Simulation summary

VSi4C5 (Imm2) / DFT-PBE / magnetic moment per atom: 0.10 Bohr magnetons per atom
Ag2Ta4O11 (R-3c), on the lattice of Na2Ta4O11 / DFT-PBEsol / hole effective mass (harmonic mean over directions): 1.921 mₑ
gamma-caesium lead bromide / DFT-PBE / average volume per atom: 42.0 Å3/atom; vs lab value: volume = 39.66 Å³/atom (293 K, diffraction)
ordered YAl2.5In0.5 (I4/mmm, no. 139) / DFT-PBE / bulk modulus K: 71 GPa
cubic strontium titanium trioxide (Pm-3m, no. 221), biaxial ε∥ = +2.4%, (001) plane / DFT-PBE / lowest zone-center optical phonon frequency (negative if imaginary): -237.8 cm-1 / ⟨ε∞⟩: 6.412; vs lab value: unstrained SrTiO3 (perovskite, Pm-3m): electronic permittivity = 5.2
8H-ZnS (P63mc), +1.5% uniaxial strain along [0001] / DFT-PBE / average volume per atom: 20.3 Å3/atom; vs lab value: unstrained ZnS (8-layer polytype, P63mc): volume = 19.71 Å³/atom (diffraction)
Ca2TiCrO6 (P4/mmm) / DFT-PBEsol / magnetic moment per atom: 0.20 Bohr magnetons per atom
IrCo (Pm, no. 6), (010) in-plane biaxial strain of -3%, no out-of-plane cell relaxation / PET-OMat-S (machine-learned potential) / strain energy per atom: 39.60 meV/atom / mean biaxial stress (tension positive): -17.99 GPa
Nb2Se5 (Pmmn, no. 59) / DFT-PBEsol / density ρ: 4.728 g/cm^3 / average nearest-neighbor distance: 2.392 angstrom / length of lattice vector a: 4.839 angstrom / unit cell dimension b: 15.86 angstrom / c-axis length: 5.313 angstrom / d_avg (Se site to first-shell neighbours): 2.517 angstrom
ordered Cs0.75Rb1.25O (R3m, no. 160) / HSE06+D3(BJ) (remark: doubtful: it includes the strain energy of another functional's geometry) / E_rel (reference: Cm ordering, 58% unlike pairs): -2.311 meV/atom
IrNi3Si4 (Pm, no. 6) / DFT-PBE / length of lattice vector a: 5.260 angstrom / unit cell dimension b: 3.361 angstrom / c-axis length: 5.833 angstrom / density ρ: 7.740 g/cm^3 / average nearest-neighbor distance: 2.324 angstrom / ∠(a, c) of the conventional cell: 90.02 degrees
PNbS4 (I-4), +2% biaxial strain in the (001) plane, other dimensions held / DFT-r2SCAN (remark: doubtful: so small a gap may close between the k-points) / calculated band gap: 0.05 eV